According to r2SCAN, orthorhombic Au<sub>6</sub>Mn<sub>5</sub> [Immm] (at 8 gigapascals) has a calculated band gap of 0.00 eV.
According to HSE06, rhombohedral In<sub>7</sub>Te<sub>10</sub> [R32] ((0001)-plane biaxial strain: -0.75%) has a calculated smallest direct gap of 1.788 eV.
According to MACE-MPA-0 (machine-learned potential), Pd4PtSe [C2/m] has a volume of 15.7 Å³/atom.
At the PET-MAD-S 1.6 (machine-learned potential) level, face-centered cubic tungsten (remark: doubtful: the cell is unstable against strain in DFT) shows an elastic constant C11 of 159.8 GPa, an elastic constant C12 of 275.7 GPa and an elastic constant C44 of -5.76 GPa.
At the MACE-MPA-0 (machine-learned potential) level, orthorhombic Ta<sub>6</sub>NbMo<sub>5</sub> [Immm] (remark: without LO-TO splitting) shows a top optical phonon of 208 cm-1.
At the r2SCAN+D3(BJ)-ATM+SOC level, triclinic C<sub>14</sub>H<sub>4</sub>Br<sub>6</sub>N<sub>4</sub> [P-1] shows a volume of 15.3 Å³/atom.
At the PBEsol level, CsMnNiCl6 [P312] shows a net moment of 0.67 μB/atom.
According to r2SCAN, monoclinic Pb<sub>5</sub>Se<sub>6</sub> [C2/m] has a mean distance from the Pb site to its 6 nearest neighbours of 3.014 Å.
At the r2SCAN level, orthorhombic RhNiAl<sub>2</sub> [Pmma] shows a volume of 12.5 Å³/atom.
At the PET-MAD-S 1.6 (machine-learned potential) level, trigonal Hf<sub>3</sub>PtSe<sub>8</sub> [P-3m1] (remark: doubtful: it includes the strain energy of another functional's geometry) shows an energy of formation of -1.27 eV/atom.
According to SCAN+rVV10, tetragonal Ca<sub>4</sub>Zr<sub>3</sub>O<sub>10</sub> [I4/mmm] has a calculated band gap of 3.71 eV.
According to PBEsol, Fe2IrB3 [R32] has a lowest optical phonon at the zone centre (negative if imaginary) of 232.0 cm⁻¹.
At the PBEsol level, spinel CuCr<sub>2</sub>Se<sub>4</sub> shows a volume of 19.1 Å³/atom. When it is measured, the volume is 19.72 Å³/atom (293 K, diffraction).
According to r2SCAN+D3(BJ), monoclinic potassium pentaselenide [C2/m] has a volume of 27.9 Å³/atom.
According to HSE06, SrCa2MoN4 [Pmn21] (at 8 GPa) has a calculated band gap of 3.61 eV.
According to PBEsol, rhombohedral Mn<sub>6</sub>Co<sub>7</sub> [R-3m] (at 4 gigapascals) (remark: doubtful: the cells may be in different spin or electronic states, so their differences needn't come from the stated change) has a change in volume of -4.917 %.
According to HSE06, rhombohedral NbCu<sub>4</sub> [R-3m] has a calculated band gap of 0.00 eV.
At the HSE06 level, Hf2Pt2GaBi [P-4m2] shows a calculated smallest direct gap of 1.007 eV.
According to HSE06, Ca4As2HBr [R-3m] (remark: doubtful: it includes the strain energy of another functional's geometry) has an energy of formation of -1.30 eV/atom.
According to r2SCAN, Sc2TaC2 [C2/c] (-1% biaxial strain in the (001) plane) has a lattice constant a of 5.530 Å, a lattice constant b of 9.676 Å, a lattice constant c of 5.617 Å, a density of 6.836 g/cm³, a mean distance to the nearest neighbour of 2.174 Å and a shortest distance from C to its first shell of neighbours of 2.079 Å.
According to HISS, trigonal Ca<sub>2</sub>YTe<sub>3</sub> [P-3m1] has a volume of 31.0 Å³/atom.
At the r2SCAN+rVV10 level, tetragonal Mg<sub>2</sub>Ge<sub>5</sub>ZnO<sub>8</sub> [P4mm] (at 2 gigapascals) shows a calculated smallest direct gap of 1.316 eV.
At the HSE06 level, MnO [Cm] (at 2 GPa) shows a calculated band gap of 1.92 eV. Experimentally, MnO (Fm-3m) at ambient pressure has a band gap of 3.7 eV.
At the PBEsol level, hexagonal zirconium disilicide [P6<sub>4</sub>22] shows an elastic constant C33 of 377.4 GPa, an elastic constant C44 of 80.53 GPa, a Poisson's ratio (Hill average) of 0.209, a longitudinal speed of sound in a polycrystal of 7.462 km/s, a transverse speed of sound in a polycrystal of 4.525 km/s and an elastic Debye temperature of 587.7 K. Experiment gives ZrSi2 (Cmcm) a Poisson's ratio of 0.22 and a Debye temperature of 678 K.